Computed values

formula & space group & system & method & mean atomic volume [Å³ per atom] & lab value \\
\hline
NaAgS & Pnma, no. 62 & at 4 GPa & DFT (LDA) & 17.0 & - \\
wurtzite ZnS & P6$_3$mc, no. 186 & started as wurtzite & optB88-vdW & 20.1 & volume = 19.81 Å³/atom (diffraction) \\
ZrTi$_3$N$_4$ & Cmmm, no. 65 & - & DFT-PBE & 10.3 & - \\
Ga4PbSi & R3m & -1% uniaxial strain along [0001] & DFT-PBEsol & 20.7 & - \\
marcasite-type RuTe$_2$ & Pnnm, no. 58 & - & DFT (LDA) & 22.4 & volume = 22.66 Å³/atom (diffraction) \\
Mg$_2$CdPbO$_4$ & P4mm, no. 99 & - & rev-vdW-DF2 & 15.3 & - \\
CdAl2Se2Te2 & C2 & +3% biaxial strain in the (001) plane & DFT-PBEsol & 29.7 & - \\
Rb$_2$CuMnF$_6$ & Fm$\bar{3}$m, no. 225 & - & PBE+U & 15.0 & - \\